DFT results

[PBE+D3(BJ)] tetradymite-type Sb2SeTe2 (R-3m), (0001) biaxial strain, ε = +0.75%: lattice constant a = 4.219 Å, lattice constant c = 29.06 Å, density = 6.423 g/cm³, mean distance to the nearest neighbour = 2.994 Å, shortest distance from Sb to its first shell of neighbours = 2.992 Å, longest distance from Sb to its first shell of neighbours = 3.000 Å; vs expt.: unstrained Sb2SeTe2 (rhombohedral tetradymite, R-3m): a = 4.178, c = 29.896 Å (300 K, hexagonal setting, powder XRD)